| crystal | space group | system | method | result | observed |
|---|---|---|---|---|---|
| Ir₃AgCu₄ | Cm | - | r²SCAN | mean distance from the Ir site to its 12 nearest neighbours 2.663 Å | - |
| Zr₄Se₅S₃ | Pm | - | r2SCAN+D3(BJ) | mean distance from the Zr site to its 6 nearest neighbours 2.642 Å | - |
| LiLuPdGe | F4̄3m | - | MACE-MPA-0 (machine-learned potential) | longitudinal speed of sound in a polycrystal 4.126 km/s; transverse speed of sound in a polycrystal 2.077 km/s; elastic Debye temperature 271.6 K | - |
| RbRuF₆ | R3̄m | - | PBEsol0 | net moment 0.38 μB/atom | - |
| GaAl₅P₅As | P3m1 | - | MS1 | volume 21.1 Å³/atom | - |
| NbPd₂ | Immm | - | HSE12s | density of states within about 0.2 eV of the Fermi level 0.484 states/eV per atom; mean Fermi velocity 6.656 10⁵ m/s | - |
| FeB2 | P6/mmm | - | GGA-PBEsol | density of states within about 0.2 eV of the Fermi level 0.650 states/eV per atom; mean Fermi velocity 3.341 10⁵ m/s; spin polarisation near the Fermi level -46.91 %; shear modulus (Hill average) 144.1 GPa; Young's modulus (Hill average) 374.1 GPa; elastic constant C11 588.2 GPa | - |
| Co₂B | Fddd | treated as non-magnetic | r²SCAN | volume 8.3 Å³/atom | Co2B (I4/mcm): volume 8.85 Å³/atom (diffraction) |
| Ga₃Al₃P₄N₂ | P3m1 | -3.6% isotropic strain within the (112̄0) plane | PBE0 | computed smallest direct gap 1.374 eV; energy relative to the unstrained cell 34.45 meV/atom; mean in-plane stress, positive in tension -9.189 GPa | - |
| Ga2Al2BAs5 | R3m | - | HSE | lattice constant a 3.896 Å; lattice constant c 48.00 Å; density 4.571 g/cm³; mean distance to the nearest neighbour 2.335 Å; shortest distance from As to its first shell of neighbours 2.065 Å; longest distance from As to its first shell of neighbours 2.467 Å | - |
| In₃Ga₂N₂As₃ | Cm | - | MACE-MPA-0 (machine-learned potential) | bulk modulus 66 GPa | - |
| Mg3Y2Co2 | Cmmm | +1.2% shear strain between [100] and [010] | GGA-PBEsol | computed band gap 0.00 eV | - |
| SrAg₄Zn | P6̄m2 | +3% biaxial strain parallel to (0001), zero out-of-plane strain | r²SCAN | mean distance to the nearest neighbour 2.883 Å; shortest distance from Zn to its first shell of neighbours 2.764 Å; longest distance from Zn to its first shell of neighbours 2.764 Å | - |
| A-Ce₂O₃ | - | -3% isotropic strain within the (112̄0) plane | HSE | largest spin moment on one atom 0.972 μB | - |
| Cd3Zn3S2Se4 | Pm | -0.8% biaxial strain in the (001) plane | GGA-PBEsol | hole mass (harmonic mean over directions) 0.255 m_e; energy relative to the unstrained cell 1.209 meV/atom; mean in-plane stress, positive in tension -0.858 GPa | - |
| double perovskite Sr₂FeMoO₆ | I4/mmm | - | r²SCAN | lattice constant a 5.590 Å; lattice constant c 7.890 Å; density 5.699 g/cm³; mean distance to the nearest neighbour 2.115 Å | a = 5.57, c = 7.9 Å (double perovskite); Sr2FeMoO6 (double perovskite, P4/mmm): density 5714 kg/m³, or 5.714 g/cm³ |